{"formula": "HfZrCuSi4", "sg": "Cmcm", "case": "(001) surface, 7.3 Å film", "xc": "HISS", "calculated energy gap [eV]": 0.00}
{"formula": "tetragonal HfPd₂Si₂", "sg": "I4/mmm", "case": "(100) face, 7.8 Å film", "xc": "DFT-r2SCAN", "calculated energy gap [eV]": 0.00}
{"formula": "stannite CFTS", "case": "(100) face, 10.8 Å film", "xc": "PBEsol+DMFT", "remark": "not the ground state", "calculated energy gap [eV]": 0.00, "experimental value": "bulk Cu2FeSnS4 (I-42m): band gap = 1.3 eV"}
{"formula": "Sn2SSe3", "sg": "R-3m", "case": "sheet, 1 layer", "xc": "HSE06+D3", "calculated energy gap [eV]": 1.56}
{"formula": "PdTeSe", "sg": "P21/m", "xc": "DFT-HSE06", "calculated energy gap [eV]": 0.00}
{"formula": "tetragonal SmB₂C₂", "sg": "P4/mbm", "xc": "DFT-HSE06", "calculated energy gap [eV]": 0.00}
{"formula": "monoclinic Ga₄TeSeS₂", "sg": "Pm", "case": "freestanding sheet, 2 layers", "xc": "HISS", "calculated energy gap [eV]": 2.36}
{"formula": "BaAu2SiS2Se2", "sg": "P21212", "xc": "DFT-PBEsol", "calculated energy gap [eV]": 0.67}
{"formula": "monoclinic AgZnInSe₃", "sg": "Cm", "case": "(010) face, 6.2 Å film", "xc": "DFT-HSE06", "calculated energy gap [eV]": 2.07}
{"formula": "monoclinic NbCuTe₂", "sg": "P2₁/m", "xc": "PBEsol+DMFT", "calculated energy gap [eV]": 0.00}
{"formula": "rhombohedral Cs₅CuSb₂", "sg": "R3̄m", "case": "(112̄0) face, 9.5 Å film", "xc": "DFT-HSE06", "calculated energy gap [eV]": 0.45}
{"formula": "Ta₂Nb₅", "case": "(0001) thin film, about 13 Å thick ({111} on the underlying cubic axes), with V for the outermost Ta", "xc": "HISS", "calculated energy gap [eV]": 0.00}
{"formula": "orthorhombic MgZr₃", "sg": "Pmmn", "xc": "r²SCAN+SOC", "calculated energy gap [eV]": 0.00}
{"formula": "trigonal MgCd₂Se₃", "sg": "P3̄m1", "case": "(101̄0) face, 10.3 Å film", "xc": "DFT-r2SCAN", "calculated energy gap [eV]": 0.74}
{"formula": "AuSn₄", "case": "(010) thin film, about 12 Å thick, with Sb for the outermost Sn", "xc": "DFT-r2SCAN", "calculated energy gap [eV]": 0.00}
{"formula": "rhombohedral IrPt₃Sb₈", "sg": "R3̄", "case": "(0001) face, 7.5 Å film", "xc": "vdW-DF2", "calculated energy gap [eV]": 0.00}
{"formula": "tetragonal lithium aluminum selenide", "sg": "P4̄m2", "xc": "DFT-HSE06", "calculated energy gap [eV]": 3.26, "experimental value": "LiAlSe2 (Pna21): band gap = 3.6 eV (powder, optical band gap)"}
{"formula": "monoclinic Zn₅S₂SeTe₂", "sg": "Cm", "case": "(010) face, 4.0 Å film", "xc": "DFT-HSE06", "calculated energy gap [eV]": 3.56}
{"formula": "monoclinic Mn₂Fe₃Ni₂", "sg": "C2/m", "case": "(100) face, 9.9 Å film", "xc": "DFT-HSE06", "remark": "not the ground state", "calculated energy gap [eV]": 0.00}
{"formula": "CaLaPd4Ge2", "sg": "P-6m2", "case": "(11-20) surface, 10.9 Å film", "xc": "vdW-DF3-opt1", "calculated energy gap [eV]": 0.00}
{"formula": "orthorhombic Ba₃SiS₃O₂", "sg": "Cmm2", "xc": "DD-r²SCANH", "calculated energy gap [eV]": 4.75}
{"formula": "ScAgCuIn", "sg": "F-43m", "case": "(110) surface, 9.2 Å film", "xc": "DFT-HSE06", "calculated energy gap [eV]": 0.00}
{"formula": "tetragonal CuAu₅Sn₄", "sg": "I4", "xc": "DFT-HSE06", "calculated energy gap [eV]": 0.00}
{"formula": "Ag4Zn5Al", "sg": "P4/mmm", "case": "(110) surface, 3.9 Å film", "xc": "DFT-PBEsol", "calculated energy gap [eV]": 0.00}
{"formula": "hexagonal Mg₃IrGa₃Ge₂", "sg": "P6̄2m", "case": "(101̄0) face, 17.7 Å film", "xc": "DFT-PBEsol", "calculated energy gap [eV]": 0.00}
{"formula": "tetragonal TiHg", "sg": "P4/mmm", "xc": "HISS", "calculated energy gap [eV]": 0.00}
{"formula": "tetragonal TaCo₅Al₄", "sg": "P4/mmm", "case": "(110) face, 7.9 Å film", "xc": "DFT-r2SCAN", "calculated energy gap [eV]": 0.00}
{"formula": "orthorhombic La₂Y₃Bi₄Sb", "sg": "Imm2", "xc": "WC", "calculated energy gap [eV]": 0.00}
{"formula": "orthorhombic zinc oxide", "sg": "Pnma", "case": "(001) face, 7.8 Å film", "xc": "HSEsol", "calculated energy gap [eV]": 2.99, "experimental value": "bulk ZnO (phase not stated): band gap = 3.37 eV (bulk literature value)"}
{"formula": "tetragonal HfPdCuSi₂", "sg": "I4̄m2", "case": "(100) face, 5.6 Å film", "xc": "DFT-HSE06", "calculated energy gap [eV]": 0.00}
{"formula": "rhombohedral lanthanum gallate", "sg": "R3̄c", "xc": "DD-RSH-CAM", "calculated energy gap [eV]": 6.75, "experimental value": "LaGaO3 (Pnma): band gap = 4.4 eV"}
{"formula": "tetragonal GaSnBi", "sg": "I4mm", "xc": "DFT-r2SCAN", "calculated energy gap [eV]": 0.00}